Computed values

Experiment gives WO3 (P-1) a band gap of 2.75 eV (triclinic delta).
Task: estimate the r2SCAN result for delta-WO3.
Answer: calculated electronic band gap 2.1 eV